First-principles data

CaCN2 (space group Pnma, #62)
functional: DFT (r2SCAN)
D_calc: 2.37 g/cm^3
decomposition energy (negative if stable): 9 meV/atom
E_coh per atom: 5.83 eV/atom
measured: CaCN2 (hexagonal, R-3m): density = 2.29 g/cm³ (298 K)

60 nm Ge:Ga ([Ga] = 4×10²⁰ cm⁻³) on Ge:P ([P] = 1×10¹⁷ cm⁻³) after a 800 °C/0.03 s anneal
functional: r2SCAN solubilities by mass action, with pair-diffusion equations
electrically active surface concentration: 39.8 10¹⁹ cm⁻³

Pd/Rh/Ir(111) (ε = −0.9%)
functional: RPBE
ε_d: -2.14 eV
lowest swap energy with the first subsurface layer: 0.66 eV
signed deviation of OH from the scaling relation: 0.15 eV

PuCoSb2 (space group P4/nmm)
functional: DFT (r2SCAN)
largest local moment: 5.02 μB
net magnetization: 0.00 T
magnitude of the spin polarisation of the Fermi-level density of states: 0.0 %
lowest energy among non-FM spin configurations, referenced to FM: -28 meV per magnetic atom

CrOCl (space group Pmmn)
functional: r2SCAN+U+rVV10
D_calc: 3.62 g/cm^3
decomposition energy (negative if stable): 24 meV/atom
measured: density = 3.5 g/cm³

ZnIrZr (space group Pnma, #62)
functional: DFT (r2SCAN)
volume per atom: 17.1 Å^3/atom

GaP with 25% GaAs, doped with 10^17.25 cm⁻³ Be, grown at 800 °C with anion share 0.4 and 10^−1 bar of hydrogen, annealed at 475 °C
functional: VASP (PBEsol with hybrid band edges)
log10 of the free hole concentration p in cm⁻³: 17.22
log₁₀ solid solubility (cm⁻³): 19.76
chemical potential excess over saturation: -0.899 eV

antiperovskite Sc3InN (space group Pm-3m), (111) surface
functional: DFT (r2SCAN)
surface formation energy: 1.82 J/m²

LiInMo2O8 (space group C2/c)
functional: DFT (PBEsol)
magnetization M: 0.00 μ_B/atom

alpha-CdSO4 (space group Pmn21)
functional: DFT (PBE)
volume per atom: 13.1 Å^3/atom
measured: volume = 12.12 Å³/atom (diffraction)

CsLiWO4 (space group C2221)
functional: DFT (r2SCAN)
volume per atom: 20.9 Å^3/atom

NdPaN2Se (space group P2/m)
functional: hybrid DFT (HSE06)
remark: 4f levels left out
calculated band gap E_g: 2.21 eV